Computed values

When unstrained V3Au (Pm-3m) is measured, the volume is 15.57 Å³/atom (diffraction). Calculations on A15 V$_3$Au (Pm$\bar{3}$n, No. 223) (under biaxial strain of -2.4% in the (001) plane) with HSE06 yield an atomic volume of 13.5 Å3/atom.
Calculations on LuLi$_{3}$As$_{2}$ (No. 12) with HSE06 yield an atomic volume of 16.8 Å3/atom.
As measured, LiYO2 (P21/c) has a volume of 12.87 Å³/atom (diffraction). With r²SCAN, we obtain for tetragonal LiYO2 (I41/amd) an atomic volume of 12.8 Å3/atom.
Calculations on BeHgMg$_2$Te$_4$ (R3m, No. 160) with MACE-MPA-0 (machine-learned potential) yield an atomic volume of 31.9 Å3/atom.
With LDA, we obtain for NbRh2 (P63/mmc) an atomic volume of 14.6 Å3/atom.
With AM05, we obtain for In$_3$BN$_2$P$_2$ (P$\bar{4}$m2, No. 115) an atomic volume of 16.6 Å3/atom.
With r2SCAN0, we obtain for MgIn2Se4 (Fd-3m) an atomic volume of 25.5 Å3/atom.
When AlN (P63mc) is measured, the volume is 10.43 Å³/atom (diffraction). With MEAM (force field), we obtain for rock salt AlN an atomic volume of 8.6 Å3/atom.